Computed values

crystal & space group & system & functional & remark & result & measured \\
\hline
B2 ErAu & - & - & MS2 & - & lattice constant a 3.510 angstrom & a = 3.527 Å (diffraction) \\
chalcopyrite lithium indium telluride & I$\bar{4}$2d & structure relaxed with r2SCAN+rVV10 & G0W0 and the Wannier-Mott model, for the lowest exciton, which may be dark or indirect & with the binding by the Wannier–Mott model & theoretical optical (excitonic) gap 2.69 eV & band gap = 1.46 eV (chalcopyrite) \\
ScAg$_2$ & I4/mmm & - & vdW-DF-cx & - & lattice constant a 3.506 angstrom; unit-cell parameter c 8.829 angstrom & a = 3.519, c = 8.992 Å (MoSi2 type) \\
Cu4O3 & I41/amd & - & AM05 & - & net spin moment 0.12 μB per atom & - \\
bismuth thiophosphate (BiPS$_4$) & Ibca & - & LAK & - & lattice constant a 11.315 angstrom; b-axis lattice constant 10.801 angstrom; unit-cell parameter c 20.456 angstrom & a = 10.601, b = 11.112, c = 19.661 Å (diffraction, on the paper's own axes) \\
lanthanum magnesium titanate (La$_2$MgTiO$_6$) & P2$_1$/c & - & r2SCAN+rVV10 & - & cohesive energy 6.86 eV atom⁻¹ & - \\
cubic cobalt(II) oxide & Fm$\bar{3}$m & - & PBE0 & - & highest vibrational frequency at Γ including longitudinal-transverse optical splitting 576 cm⁻¹; LO phonon frequency at Γ 576 cm⁻¹ & zone-centre LO phonon = 520 cm⁻¹ (rock-salt, neutron scattering) \\
greenockite (cadmium sulphide) & - & - & GGA-PBEsol & - & orientation-averaged shear modulus G 17.3 GPa; polycrystalline elastic modulus E 47.5 GPa; isotropic transverse contraction ratio 0.371; C11 85.8 GPa; C12 52.5 GPa; C13 45.0 GPa & shear modulus = 15 GPa, Young's modulus = 42 GPa, Poisson's ratio = 0.38, C11 = 88.4 GPa (greenockite, single crystal), C12 = 54 GPa (greenockite, single crystal, 298 K), C13 = 51 GPa \\
orthorhombic cesium lead bromide & Pnma & - & rVV10, Reuss's bound, as under hydrostatic pressure & it relaxed far from the starting structure & bulk modulus K 15 GPa & bulk modulus = 15.5 GPa \\
PbVO$_3$Cl & Pnma & - & GGA-PBE & - & lattice constant a 10.607 angstrom; b-axis lattice constant 5.329 angstrom; unit-cell parameter c 7.413 angstrom & a = 10.058, b = 5.289, c = 7.187 Å (single crystal, 298 K, single-crystal X-ray diffraction, on the paper's own axes) \\
TiBe12 & I4/mmm & - & r2SCAN+rVV10 & - & E$_f$ -0.16 eV atom⁻¹ & - \\
Cs2AgVS4 & Fddd & - & PBE+D3 & - & lattice constant a 5.781 angstrom; b-axis lattice constant 13.976 angstrom; unit-cell parameter c 24.010 angstrom & a = 5.846, b = 13.943, c = 24.241 Å (diffraction, on the paper's own axes) \\
Sr$_2$CuO$_2$Br$_2$ & I4/mmm & - & revPBE+D3 & - & mean atomic volume 19.2 A^3/atom & volume = 19.50 Å³/atom (diffraction) \\
orthorhombic erbium orthoferrite & - & - & B3LYP & - & lattice constant a 5.604 angstrom; b-axis lattice constant 7.662 angstrom; unit-cell parameter c 5.276 angstrom & a = 5.582, b = 7.591, c = 5.263 Å (diffraction, on the paper's own axes) \\
CsVO3 & Pbcm & - & r2SCAN+rVV10 & - & cohesive energy 5.44 eV atom⁻¹ & - \\
olivine lithium nickel phosphate & - & - & B3LYP & - & lattice constant a 10.140 angstrom; b-axis lattice constant 5.911 angstrom; unit-cell parameter c 4.711 angstrom & a = 10.03, b = 5.847, c = 4.677 Å (olivine, orthorhombic, single crystal, 300 K, Pnma setting, neutron diffraction, on the paper's own axes) \\
orthorhombic lithium thiogallate & - & - & HSE06 & - & theoretical band gap E$_g$ 4.24 eV & band gap = 4.15 eV (orthorhombic Pna21, single crystal, optical absorption) \\
cristobalite-type boron phosphate & - & - & PBE0 & - & E$_f$ -2.42 eV atom⁻¹ & - \\
C15 NbCo$_2$ & Fd$\bar{3}$m & - & B3LYP & in its own antiferromagnetic order & net spin moment 0.00 μB per atom & - \\
paraelectric SbSI & Pnma & - & rVV10 & - & mean atomic volume 31.1 A^3/atom & volume = 29.73 Å³/atom (diffraction) \\
calcite calcium carbonate & R$\bar{3}$c & - & vdW-DF3-opt2 & - & orientation-averaged shear modulus G 33.4 GPa; polycrystalline elastic modulus E 88.3 GPa; isotropic transverse contraction ratio 0.322; C11 160 GPa; C12 65.2 GPa; C13 60.5 GPa & shear modulus = 31.81 GPa (calcite, 298 K, Hill average from measured single-crystal stiffnesses, ultrasonic pulse), Young's modulus = 88.3 GPa (polycrystal, pressed powder compact, 8 um particles, extrapolated to zero porosity, beam bending), Poisson's ratio = 0.316 (calcite), C11 = 137.4 GPa (calcite, single crystal, 298 K), C12 = 53.9 GPa (calcite), C13 = 51.1 GPa (calcite) \\
AgBiP$_2$Se$_6$ & R$\bar{3}$ & - & GGA-PBE & - & mean atomic volume 29.7 A^3/atom & volume = 25.30 Å³/atom (293 K, diffraction) \\
AlTi4N3 & P63/mmc & - & optB86b-vdW & - & mean atomic volume 11.2 A^3/atom & volume = 11.33 Å³/atom (diffraction) \\
rutile MnF2 & P42/mnm & - & BLYP & - & E$_f$ -2.50 eV atom⁻¹ & formation enthalpy = -189 kcal/mol (single crystal, 298 K) \\
C12A7 (Ca$_{12}$Al$_{14}$O$_{33}$) & I$\bar{4}$ & - & optB88-vdW & - & mean atomic volume 14.7 A^3/atom & - \\
CuV2S4 & Fd-3m & - & RPBE & - & site-resolved spin magnetic moment of Cu 0.11 μ_B; site-resolved spin magnetic moment of V 1.45 μ_B & - \\
chalcopyrite cadmium silicon arsenide & - & - & GGA-PBE & - & E$_f$ -0.13 eV atom⁻¹ & formation enthalpy = -74.5 kJ/mol, or -0.193 eV/atom \\
alpha-manganese arsenide & P6$_3$/mmc & - & PBE+U & - & site-resolved spin magnetic moment of Mn 4.25 μ_B; site-resolved spin magnetic moment of As 0.31 μ_B & ordered moment = 3.4 μB (NiAs type, for Mn), ordered moment = 0.23 μB (NiAs type, for As, induced, antiparallel to Mn moment, neutron diffraction) \\
aluminum nitride (AlN) & - & - & LDA & - & mean atomic volume 10.2 A^3/atom & volume = 10.43 Å³/atom (diffraction) \\
α-niobium dioxide & I4$_1$/a & - & vdW-DF-cx & - & lattice constant a 13.665 angstrom; unit-cell parameter c 6.005 angstrom & a = 13.7, c = 5.987 Å (low-temperature tetragonal, 298 K) \\
hafnium indium carbide MAX phase & - & - & vdW-DF2 & - & E$_f$ -0.54 eV atom⁻¹ & - \\
sodium lutetium sulfide (NaLuS$_2$) & R$\bar{3}$m & structure relaxed at the r²SCAN level & HSE06 & - & theoretical band gap E$_g$ 3.28 eV & - \\